Computed values

crystal & symmetry & system & experimental value & functional & remark & result \\
\hline
Mo2WRu4Co & C2/m & on the lattice of Nb2WRu4Co & - & GGA-PBEsol & - & density of states N(E) averaged over approximately EF ± 0.2 eV 0.912 states/eV per atom; largest atomic spin magnetic moment 0.000 μB \\
NbCo4Pt & No. 216 & -1.5% biaxial strain in the (001) plane & - & GAM & - & density of states N(E) averaged over approximately EF ± 0.2 eV 1.503 states/eV per atom; spin polarisation near the Fermi level -69.03 %; largest atomic spin magnetic moment 1.622 μB \\
CeLu2In3 & P4/mmm & - & - & GGA-PBEsol & - & density of states N(E) averaged over approximately EF ± 0.2 eV 1.506 states/eV per atom; spin polarisation near the Fermi level 45.77 %; largest atomic spin magnetic moment 0.645 μB \\
FeAl & No. 221 & +2% uniaxial strain along [110], other dimensions held & unstrained FeAl (Pm-3m): ordered moment 0 μB (for Fe) & r²SCAN & doubtful: the run may have ended in a false, metastable or unconverged electronic or spin state & density of states N(E) averaged over approximately EF ± 0.2 eV 1.096 states/eV per atom; average electron speed at the Fermi level 3.296 10⁵ m/s; spin polarisation near the Fermi level -56.58 %; largest atomic spin magnetic moment 1.907 μB; total energy per atom referenced to zero strain 28.59 meV atom⁻¹; tension-positive uniaxial stress -8.294 GPa \\
TiMn2S6 & No. 12 & at 2 GPa & - & r²SCAN+rVV10 & - & density of states N(E) averaged over approximately EF ± 0.2 eV 0.062 states/eV per atom; spin polarisation near the Fermi level 5.95 %; largest atomic spin magnetic moment 3.080 μB \\
TiCo2IrSi5 & No. 156 & - & - & rSCAN & - & density of states N(E) averaged over approximately EF ± 0.2 eV 0.489 states/eV per atom \\
Co2CuIn & No. 123 & - & - & MGGAC & - & density of states N(E) averaged over approximately EF ± 0.2 eV 0.460 states/eV per atom; spin polarisation near the Fermi level -31.86 %; largest atomic spin magnetic moment 1.808 μB \\
RhPt2Cu4Ni & No. 139 & -1% biaxial strain in the (001) plane & - & r²SCAN+SOC & - & density of states N(E) averaged over approximately EF ± 0.2 eV 1.189 states/eV per atom; total energy per atom referenced to zero strain 1.497 meV atom⁻¹; average in-plane normal stress (+ tensile, − compressive) -1.810 GPa \\
VSCl & No. 12 & -2.4% uniaxial strain along [010], other dimensions held & - & LDA & doubtful: the average over energy may be far from the value at the Fermi level itself, and can even change the other way & density of states N(E) averaged over approximately EF ± 0.2 eV 0.675 states/eV per atom \\
Ti2MoGe6 & C222 & - & - & LDA & - & density of states N(E) averaged over approximately EF ± 0.2 eV 0.341 states/eV per atom \\
MoZn2 & Cmcm & - & - & N12 & - & density of states N(E) averaged over approximately EF ± 0.2 eV 0.457 states/eV per atom \\
Ni2CuAl4 & No. 12 & - & - & MS-B86bl & - & density of states N(E) averaged over approximately EF ± 0.2 eV 0.337 states/eV per atom \\